DFT results

r2SCAN meta-GGA gives antiperovskite Mn<sub>3</sub>InN a volume of 14 Å³/atom.

r2SCAN+rVV10 gives HfGe4Bi5 (P1) a volume of 28 Å³/atom.

r2SCAN meta-GGA predicts that monoclinic SrTiO<sub>2</sub>(TeO<sub>3</sub>) (P2<sub>1</sub>, #4) has a volume of 15 Å³/atom.

Experimentally, AlAs (F-43m) has a volume of 22.67 Å³/atom (diffraction). r2SCAN+rVV10 gives wurtzite AlAs (spin-paired calculation) a volume of 23 Å³/atom.